Calculated properties

PET-MAD-S 1.6 (machine-learned potential) predicts that HfZrC2 (Imma) has a volume per atom of 12.8 Å³ per atom.
rev-vdW-DF2 gives 1T-TiSSe (P3m1, No. 156) a volume per atom of 20.2 Å³ per atom.
PET-MAD-S 1.6 (machine-learned potential) gives Al5YN6 (P-3m1, No. 164) a volume per atom of 9.3 Å³ per atom.
PET-OMAD-S (machine-learned potential) predicts that Cu2AgPt (P4/mmm, No. 123) has a volume per atom of 13.5 Å³ per atom.
PET-OMAD-S (machine-learned potential) gives KNaClI (R3m, No. 160) (at a pressure of 2 GPa) a volume per atom of 28.7 Å³ per atom.
PBE gives ScGa2AlO6 (Cm) (at 5 GPa) a volume per atom of 10.4 Å³ per atom.
SevenNet-0 (machine-learned potential) gives CoNi3Ge2Si2 (P4mm) (-0.8% uniaxial strain along [001]) a volume per atom of 12.4 Å³ per atom.
PBEsol gives Ga3Co2Ir (P4/mmm, No. 123) (at a pressure of 9 GPa) a volume per atom of 11.8 Å³ per atom.
PBEsol predicts that Ba3BPO3 (P6_3/mmc, No. 194) has a volume per atom of 21.6 Å³ per atom. In experiments on it, the volume is 22.13 Å³/atom (diffraction).
PBEsol gives TiPbSr2O6 (P4/mmm, No. 123) a volume per atom of 13.4 Å³ per atom.
PBE+U gives V6NaO15F (Amm2, No. 38) a volume per atom of 11.5 Å³ per atom.
r2SCAN predicts that Pd2Si (Pnnm, No. 58) (at a pressure of 15 GPa) has a volume per atom of 13.1 Å³ per atom. In experiments on Pd2Si (P-62m) at ambient pressure, the volume is 13.94 Å³/atom (diffraction).
r2SCAN predicts that hexagonal WO3 (P6/mmm) has a volume per atom of 14.9 Å³ per atom. As measured, it has a volume of 14.99 Å³/atom (diffraction).
AM05 predicts that BiCuTe2 (R3m, No. 160) has a volume per atom of 32.8 Å³ per atom.
PBEsol gives InPb2SbO6 (P4/mmm, No. 123) a volume per atom of 13.8 Å³ per atom.
PBE+D3(BJ) gives AlB5N6 (Amm2, No. 38) a volume per atom of 9.8 Å³ per atom.
PET-OMat-S (machine-learned potential) predicts that Pb2Mg2Ba (P4/nmm, No. 129) (+1.5% isotropic strain within the (001) plane) has a volume per atom of 31.9 Å³ per atom. When unstrained Pb2Mg2Ba (P4/nmm) is measured, the volume is 30.27 Å³/atom (diffraction).
r2SCAN gives cubic CsO4Cl (under uniaxial strain of -0.5% in the [110] direction) a volume per atom of 20.2 Å³ per atom. As measured, unstrained CsO4Cl (F-43m) has a volume of 21.01 Å³/atom (diffraction).
PBEsol predicts that AlGa2N3 (Immm, No. 71) (under uniaxial strain of -0.5% in the [001] direction) has a volume per atom of 9.0 Å³ per atom.
PBE predicts that Ga2YLaSe6 (R32, No. 155) (at a pressure of 15 GPa) has a volume per atom of 20.4 Å³ per atom.
optB88-vdW predicts that rock-salt KF has a volume per atom of 18.6 Å³ per atom. In experiments on KF (Fm-3m), the volume is 19.11 Å³/atom (diffraction).
PBEsol predicts that rock-salt PbTe (Fm-3m) has a volume per atom of 33.4 Å³ per atom. As measured, it has a volume of 33.60 Å³/atom (diffraction).
PET-MAD-S 1.6+D3(BJ) (machine-learned potential) gives AlInSb2 (R3m, No. 160) (at a pressure of 2 GPa) a volume per atom of 30.4 Å³ per atom.
PBEsol+D3(BJ) predicts that Zn2SSe (F-43m, No. 216) has a volume per atom of 20.8 Å³ per atom.